Calculated properties

1. tetragonal WPt<sub>2</sub>Zn in No. 123: r²SCAN density 17.96 g/cm³, energy above competing phases 37 meV/atom, cohesive energy 5.61 eV/atom, states at Fermi level 0.48 per eV per atom
2. PbF2 in Fddd: GGA-PBE density 8.19 g/cm³, energy above competing phases 210 meV/atom, cohesive energy 3.91 eV/atom [experiment: PbF2 (PbCl2 type, Pnma): cohesive energy 3.53 eV per atom; PbF2 (phase not stated): density 8.24 g/cm³ (298 K)]
3. Sr2MnAlO5 in Pmc21: r²SCAN theoretical least direct gap 1.42 eV
4. monoclinic CoMnSiO<sub>4</sub> in No. 9: r²SCAN+U net moment 0.00 μB per atom
5. monoclinic NaVN<sub>2</sub> in No. 15: r²SCAN+rVV10 density 2.31 g/cm³, cohesive energy 4.66 eV/atom
6. cubic KAu (potassium auride) in No. 221: GGA-PBE energy of formation -0.28 eV per atom
7. rhombohedral Cu<sub>4</sub>SnP<sub>10</sub> in No. 160: r²SCAN density 4.18 g/cm³, energy above competing phases -24 meV/atom, cohesive energy 3.69 eV/atom
8. cubic Y<sub>2</sub>Ru<sub>2</sub>O<sub>7</sub> (yttrium ruthenate) in No. 227: r²SCAN theoretical least direct gap 0.35 eV
9. monoclinic Sb<sub>2</sub>O<sub>3</sub> (antimony(III) oxide) in No. 5, treated as non-magnetic: r²SCAN+rVV10 density 4.52 g/cm³, cohesive energy 4.17 eV/atom [experiment: Sb2O3 (orthorhombic (valentinite), Pccn): density 5.67 g/cm³ (298 K); Sb2O3 (phase not stated): cohesive energy 4.14 eV per atom (heats of formation)]
10. AgY2CuTe4 in P3m1: r²SCAN+rVV10 volume 29.5 Å³ per atom
11. orthorhombic In<sub>3</sub>BrCl<sub>2</sub> in No. 63: r²SCAN+rVV10 density 4.71 g/cm³, energy above competing phases 6 meV/atom, cohesive energy 2.92 eV/atom
12. Nb3N5 in Pnma: r²SCAN bulk modulus 298 GPa
13. tetragonal Fe<sub>2</sub>SiO<sub>5</sub> in No. 141: r²SCAN+U largest altermagnetic splitting 0.55 eV, mean altermagnetic splitting 0.096 eV, lead of the best altermagnetic order over the best other 14.6 meV per magnetic atom
14. orthorhombic Te<sub>2</sub>SO<sub>7</sub> in No. 31: r²SCAN+rVV10 net moment 0.00 μB per atom
15. Na2CaO2 in P-3m1: r²SCAN energy of formation -2.04 eV per atom
16. rhombohedral NaOCN (sodium cyanate) in No. 160: r²SCAN density 1.94 g/cm³, cohesive energy 5.12 eV/atom [experiment: density 1.937 g/cm³ (F5_1 type)]
17. Na2Os2O9 in R-3: r²SCAN energy of formation -1.16 eV per atom
18. Li2MgHgSb2 in P-4m2: HSE theoretical least direct gap 0.76 eV
19. Ag3SI in Pmc21: rev-vdW-DF2 volume 22.9 Å³ per atom [experiment: Ag3SI (R3): volume 23.27 Å³/atom (diffraction)]
20. rhombohedral lanthanum tungsten nitride: r²SCANh theoretical least direct gap 2.31 eV, density 9.38 g/cm³, energy above competing phases -86 meV/atom [experiment: smallest direct gap 2.2 eV (powder)]
21. CsK2Ag3Sb2 in R-3m: HSE theoretical band gap 1.65 eV
22. orthorhombic Mg<sub>5</sub>Ga<sub>2</sub> (pentamagnesium digallide) in No. 72: GGA-PBE shear modulus 23 GPa, Young's modulus 58 GPa
23. tetragonal MnMo<sub>2</sub>N<sub>3</sub> in No. 123: r²SCAN bulk modulus 287 GPa
24. monoclinic RbGaCr<sub>2</sub>O<sub>8</sub> in No. 12: r²SCAN density 3.44 g/cm³, energy above competing phases -34 meV/atom, cohesive energy 4.74 eV/atom
25. tetragonal Ag<sub>4</sub>SiO<sub>4</sub> (silver orthosilicate) in No. 86: r²SCAN electronic permittivity by r2SCAN 5.32
26. tetragonal Rb<sub>7</sub>Mn<sub>2</sub>F<sub>11</sub> in No. 139: r²SCAN+U largest atomic moment 4.21 μB, magnetisation 0.00 T, lead of parallel spins over the best other order -28 meV per magnetic atom
27. Tl2MnCr2O6 in P21/c: r²SCAN+rVV10 energy of formation -1.92 eV per atom
28. tetragonal ThNiSi(110) surface in No. 109, treated as non-magnetic: r²SCAN surface energy 1.60 J/m²
29. monoclinic Cs<sub>2</sub>Sn<sub>2</sub>S<sub>5</sub> in No. 15: HSE theoretical least direct gap 2.42 eV
30. monoclinic Sc<sub>2</sub>BrCl<sub>2</sub> in No. 12: r²SCAN+rVV10 density 3.43 g/cm³, energy above competing phases 21 meV/atom, cohesive energy 4.42 eV/atom
31. tetragonal Mn<sub>2</sub>ZnGa in No. 123, transition: Curie: PBE linear response Curie-Weiss temperature by linear response 512 K, magnon bandwidth by linear response 195 meV, spin-wave stiffness by linear response 297 meV Å²
32. monoclinic MnPS<sub>4</sub> in No. 12: r²SCAN+rVV10 energy of formation -0.54 eV per atom